Simulation summary

With r2SCAN+D3(BJ), we obtain for Hf2TiS3Se3 (Cm) (-0.75% biaxial strain in the (001) plane) a mean atomic volume of 22 A^3/atom.

Calculations on ScInN2 (Pmn21) (+2.4% uniaxial strain along [001]) with GW (G₀W₀@PBE) yield a theoretical minimum direct energy gap of 2.222 eV.

As measured, Er (P63/mmc) has a bulk modulus of 41.1 GPa. Calculations on fcc erbium with DFT (PBEsol) yield a bulk elastic modulus of 24 GPa.

With DFT-LDA, we obtain for As5In7P2 (R3m, No. 160) a formation energy per atom of -0.2 eV/atom.

With GW (G₀W₀@LDA), we obtain for Tl2BrI (P4/mmm) a theoretical Eg of 2.5 eV.

With MACE-MPA-0+D3(BJ) (machine-learned potential), we obtain for In2N5Sc2Y (R-3m, No. 166) (+1% strain applied along the [1-100] axis) an elastic strain energy of 1.122 meV atom⁻¹ and a uniaxial stress (tension positive) of 2.885 GPa.

With DFT (PBEsol), we obtain for PtS7Sn3Zr (I4mm, No. 107) (lattice fixed to that of Pb3ZrPtS7) a mean nearest-neighbour distance of 2.455 Å and an average distance from the Sn site to its first coordination shell of 2.965 Å.

Calculations on CdMgO4Zn2 (Pm, No. 6) ((001) biaxial strain, ε = +1.6%) with SevenNet-l3i5 (machine-learned potential) yield a mean atomic volume of 14 A^3/atom.

With r2SCAN meta-GGA, we obtain for NbP (niobium phosphide) (P-6m2, No. 187) (remark: doubtful: it includes the strain energy of another functional's geometry) an energy per atom referenced to the I41md structure of 6.84 meV atom⁻¹.

With HSE06@PBE, we obtain for AlBN2 (P3m1, No. 156) a theoretical Eg of 5.5 eV.

Calculations on CoP2PtW2 (Pmn2_1, No. 31) ((001) biaxial strain, ε = -1.5%) with DFT (PBE) yield a density of states within about 0.4 eV of the Fermi energy of 0.627 states/eV per atom, an elastic strain energy of 7.677 meV atom⁻¹ and a ⟨σ∥⟩ (tension positive) of -5.939 GPa.

Calculations on VAlO3 (R3c) (spins ferromagnetic) with DFT-LDA yield a formation energy per atom of -3.1 eV/atom.

With DFT (PBEsol), we obtain for Co2FeSi6 (P-3m1, No. 164) (+1% strain applied along the [0001] axis) a lattice parameter along the a axis of 3.745 Å, a lattice constant c of 9.342 Å, a density of 5.008 g/cm³, a mean nearest-neighbour distance of 2.303 Å, a shortest Co–X distance (X in the first shell) of 2.291 Å and a longest Co–neighbour distance in the first coordination sphere of 2.324 Å.

With r2SCAN meta-GGA, we obtain for Ti3Co3PbSi2 (P-62m) a density of states within about 0.2 eV of the Fermi energy of 0.724 states/eV per atom.

Calculations on NbO9Rb3Ta2 (P-3m1, No. 164) with DFT (PBE) yield a mean atomic volume of 13 A^3/atom.

With r2SCAN meta-GGA, we obtain for delta-TiH2 (Fm-3m) (+2.4% uniaxial strain along [111], other dimensions held) (remark: without LO-TO splitting) a highest optical phonon frequency at Γ of 1320 cm⁻¹.

With r2SCAN meta-GGA, we obtain for CdMg3O8Zn4 (Pm, No. 6) ((001) biaxial strain, ε = -1.2%) an elastic strain energy of 1.894 meV atom⁻¹ and a ⟨σ∥⟩ (tension positive) of -2.084 GPa.

Calculations on Pd4GePb (P-6m2) with DFT (PBEsol) yield a mean atomic volume of 16 A^3/atom.

Experiment gives GaN (P63mc) a band gap of 3.5 eV (hexagonal, 0 K). With PBE0, we obtain for wurtzite gallium nitride (P6_3mc, No. 186) a theoretical minimum direct energy gap of 3.653 eV.

With DFT (PBEsol), we obtain for paraelectric lithium tantalate (at p = 8 GPa) a me* of 0.65 m₀.

With DFT (PBEsol), we obtain for Ga2AlN3 (Cm) (+4.5% biaxial strain in the (100) plane, other dimensions held) a me* of 0.17 m₀.

With r2SCAN+rVV10, we obtain for Fe3Rh (Fm-3m, No. 225) (lattice fixed to that of Fe3Al) a density of states within about 0.2 eV of the Fermi energy of 0.338 states/eV per atom, a mean magnitude of the group velocity on the Fermi surface of 5.248 10⁵ m/s, a spin polarization near the Fermi level of -27.70 % and a largest local spin magnetic moment μ_spin of 2.946 μB.

With SCAN, we obtain for CuNi3In2 (P-6m2) a density of states within about 0.2 eV of the Fermi energy of 0.470 states/eV per atom.

Calculations on α-cristobalite silica (P4_12_12, No. 92) with MACE-MPA-0 (machine-learned potential) yield an energy per atom referenced to the P6222 structure of -12.19 meV atom⁻¹.

Experimentally, unstrained NiO (rhombohedral, R-3m) has an ordered moment of 2 μB (for Ni, neutron diffraction). Calculations on NiO (nickel oxide) (R-3m, No. 166) ((11-20) biaxial strain, ε = -2.4%) with WC yield a largest local spin magnetic moment μ_spin of 1.280 μB.

Calculations on CuI4In (R-3m, No. 166) with DFT (PBE) (remark: doubtful: it includes the strain energy of another functional's geometry) yield a formation energy per atom of -0.2 eV/atom.

With DFT (PBE), we obtain for body-centered cubic vanadium (at p = 10 GPa) a density of states within about 0.2 eV of the Fermi energy of 1.692 states/eV per atom and a mean magnitude of the group velocity on the Fermi surface of 4.137 10⁵ m/s.

With DFT (PBE), we obtain for MgCd2Zn2S5 (R3m) (at 4 GPa) a hole conductivity effective mass (directional harmonic mean) of 0.482 m₀.

With PBE+U, we obtain for Cr2SiO5 (Cmc21) a formation energy per atom of -2.5 eV/atom.

Calculations on GdO3Sc (P3m1, No. 156) with DFT (PBEsol) yield a magnetic moment per atom of 1.4 μB per atom.

When GeSe (Pnma) at ambient pressure is measured, the volume is 22.91 Å³/atom (diffraction). With DFT (PBEsol), we obtain for cubic germanium selenide (at p = 1.5 GPa) a mean atomic volume of 21 A^3/atom.

With DFT (PBEsol), we obtain for CrMo2N6Ti3 (P3m1, No. 156) (lattice fixed to that of Hf3Mo2CrN6) a magnetic moment per atom of 0.2 μB per atom.